DFT results

Within DFT (PBEsol), SnSi3 in R-3m (+3% biaxial strain in the (0001) plane, other dimensions held) is found to have a softest optical mode frequency at q = 0 (negative if unstable) of 49.16 cm⁻¹.
Experimentally, LiH (Fm-3m) has a refractive index of 1.9847 (at 589.2 nm, 298 K, prism refraction). Experimentally, LiH (NaCl type, Fm-3m) has an electronic permittivity of 3.6 (infrared reflectivity oscillator fit). LiH (lithium hydride) in R3m was studied in DFT (r2SCAN), where its softest optical mode frequency at q = 0 (negative if unstable) equals 206.8 cm⁻¹, its average high-frequency dielectric constant equals 3.735, its n$_{avg}$ (long-wavelength limit, mean over directions) equals 1.933 and its optical birefringence (extraordinary minus ordinary) equals 0.021.
K$_{2}$CdBr$_{2}$Cl$_{2}$ in C2/m (ε$_{biax}$ = -1.5% in the (001) plane) was studied in DFT (r2SCAN), where its softest optical mode frequency at q = 0 (negative if unstable) equals 54.62 cm⁻¹.
Within hybrid DFT (HSE06), the Ta-Cu-Al compound TaCu$_{5}$Al$_{4}$ in P4/mmm is found to have a softest optical mode frequency at q = 0 (negative if unstable) of 69.19 cm⁻¹.
LiSnAs (lithium tin arsenide) in R$\bar{3}$m (-3% biaxial (10$\bar{1}$0) strain at constant perpendicular cell length) was studied in DFT (r2SCAN), where its softest optical mode frequency at q = 0 (negative if unstable) equals 67.34 cm⁻¹.
MgGa$_{3}$O (magnesium gallium oxide) in Pm$\bar{3}$m was studied in DFT (r2SCAN), where its softest optical mode frequency at q = 0 (negative if unstable) equals -238.1 cm⁻¹.
zinc-blende mercury(II) selenide in F$\bar{4}$3m (ε$_{biax}$ = +1% in the (110) plane) was studied in BEEF-vdW, where its softest optical mode frequency at q = 0 (negative if unstable) equals 100.2 cm⁻¹.
the Sc-Co-Ni compound Sc$_{5}$Co$_{4}$Ni in P4/mmm was studied in SevenNet-l3i5 (machine-learned potential), where its softest optical mode frequency at q = 0 (negative if unstable) equals 46.29 cm⁻¹.